We ran GLLB-SC on a nanosheet of AsSbSTe<sub>2</sub> (biaxially strained in plane by -1%) and found that its calculated band gap E<sub>g</sub> is 1.40 eV.

We ran HSE06 on a nanosheet of WMoSe<sub>4</sub> (in-plane uniaxial ε = +1.2%, ⊥ shortest lattice translation) and found that its calculated band gap E<sub>g</sub> is 2.04 eV.

We ran PBEsol on InBaH<sub>3</sub> (Pm-3m, no. 221) and found that its calculated band gap E<sub>g</sub> is 0.00 eV.

When YScTa<sub>2</sub>O<sub>8</sub> (P2, no. 3) is calculated with HSEsol, the calculated band gap E<sub>g</sub> is 5.73 eV.

When TaNb<sub>4</sub>N<sub>5</sub> (Amm2, no. 38) (+1.6% (001) biaxial strain) is calculated with r2SCAN+rVV10, the calculated band gap E<sub>g</sub> is 0.00 eV.

When ZrSnSe<sub>4</sub> (P-3m1, no. 164) is calculated with HSE06, the calculated band gap E<sub>g</sub> is 0.78 eV.

When SnSi<sub>3</sub>C<sub>2</sub>Ge<sub>2</sub> (Pm, no. 6) (shear strain of +3.6% between the [001] and [010] directions) is calculated with LDA, the calculated band gap E<sub>g</sub> is 0.00 eV.

We ran r2SCAN on Y6ScInN8 (C2/m) (+4.5% uniaxial strain along [100], other dimensions held) and found that its calculated band gap E<sub>g</sub> is 0.90 eV.

When GaAlNAs (R3m) (+1.5% biaxial strain in the (0001) plane) is calculated with r2SCAN, the calculated band gap E<sub>g</sub> is 0.00 eV.

When Li2TaNbO6 (R3) (+4.5% biaxial strain in the (0001) plane) is calculated with HSE06@PBE, the calculated band gap E<sub>g</sub> is 5.84 eV.

When Ta<sub>2</sub>In<sub>3</sub> (P4/m, no. 83) is calculated with BLYP, the calculated band gap E<sub>g</sub> is 0.00 eV.

We ran AM05 on RuMoWTiO<sub>8</sub> (Pm, no. 6) (lattice fixed to that of HfMoWTiO<sub>8</sub>) and found that its calculated band gap E<sub>g</sub> is 0.00 eV.

We ran PBE on CsRbSnBr<sub>2</sub>Cl<sub>4</sub> (I-4m2, no. 119) (shear strain of +1.5% between the [100] and [001] directions) and found that its calculated band gap E<sub>g</sub> is 2.03 eV.

We ran LDA on PbPd3Te4 (Pmmm) and found that its calculated band gap E<sub>g</sub> is 0.00 eV.

When GaAl<sub>5</sub>As<sub>6</sub> (Pmm2, no. 25) (under uniaxial strain of -1% in the [010] direction) is calculated with r2SCAN+rVV10, the calculated band gap E<sub>g</sub> is 1.66 eV.

When CuCl<sub>2</sub> (P2<sub>1</sub>/c, no. 14) is calculated with PBE, the calculated band gap E<sub>g</sub> is 0.00 eV.

When BaCaTi<sub>2</sub>O<sub>6</sub> (Imm2, no. 44) is calculated with r2SCAN, the calculated band gap E<sub>g</sub> is 2.69 eV.

When a nanosheet of WPBr is calculated with PBE, the calculated band gap E<sub>g</sub> is 0.33 eV.

When In<sub>3</sub>PAs<sub>2</sub> (P3m1, no. 156) (33% unlike-species pairs, P3m1 ordering) is calculated with PBE+D3, the calculated band gap E<sub>g</sub> is 0.00 eV. In the lab, In3PAs2 (alloy, F-43m) shows a band gap of 0.7 eV (0 K, transmission edge and photoluminescence).

When Bi<sub>3</sub>V<sub>3</sub>N<sub>8</sub> (Pm, no. 6) (under uniaxial strain of -2.4% in the [100] direction) is calculated with HSE06, the calculated band gap E<sub>g</sub> is 0.96 eV.

We ran LDA on Mg<sub>2</sub>ZnCl<sub>6</sub> (C2/m, no. 12) (-1% (100) biaxial strain) and found that its calculated band gap E<sub>g</sub> is 4.36 eV.

When MoRu<sub>2</sub>Ni<sub>2</sub>Al<sub>4</sub> (P3m1, no. 156) (lattice fixed to that of MoRu<sub>2</sub>Pt<sub>2</sub>Al<sub>4</sub>) is calculated with r2SCAN, the calculated band gap E<sub>g</sub> is 0.00 eV.

We ran PBEsol on Pd<sub>4</sub>GeSi (P-6m2, no. 187) (at p = 3 GPa) and found that its calculated band gap E<sub>g</sub> is 0.00 eV.

We ran PBE0@PBE on Ga<sub>2</sub>AlN<sub>3</sub> (Cm, no. 8) (-0.75% (001) biaxial strain) and found that its calculated band gap E<sub>g</sub> is 4.40 eV. In the lab, Ga2AlN3 (alloy, P63mc) shows a band gap of 4.09 eV (film, photoluminescence peak).